r2SCAN predicts that Y2MgNi4Sn3 (#115) has an E_form of -0.46 eV/atom. r2SCAN+rVV10 gives RbAlCl4 (#62) an E_form of -2.10 eV/atom. r2SCAN gives Mg6Ag5Bi (#71) an E_form of -0.16 eV/atom. r2SCAN predicts that La2HgC2 (#15) has an E_form of -0.45 eV/atom. r2SCAN gives Sc3Hf4Zr2 (#2) an E_form of 0.03 eV/atom. r2SCAN+rVV10 predicts that C18H8Cl2F3N5O2 (P-1) has an E_form of -0.14 eV/atom. r2SCAN gives Zr3TiAs2 (Immm) an E_form of -1.05 eV/atom. As measured, Co2FeSi (Fm-3m) has a formation enthalpy of -154 kJ/mol (powder, 298 K, high-temperature direct synthesis calorimetry). r2SCAN predicts that Co2FeSi (#123) has an E_form of -0.30 eV/atom. r2SCAN gives Sr2HfO4 (Pbam) an E_form of -3.41 eV/atom. r2SCAN predicts that NdY3S6 (P21/m) has an E_form of -2.42 eV/atom. r2SCAN predicts that Ta2VRu5B2 (#127) has an E_form of -0.58 eV/atom. r2SCAN gives KSr4Sb3O12 (#229) an E_form of -2.23 eV/atom. r2SCAN predicts that La5Cu3 (#123) has an E_form of -0.09 eV/atom. r2SCAN predicts that MgPd8Sn2 (Immm) has an E_form of -0.49 eV/atom. r2SCAN+U+rVV10 gives In2CrCl2F2 (#2) an E_form of -1.67 eV/atom. r2SCAN gives Pr2TmCuS5 (Cmc21) an E_form of -2.04 eV/atom.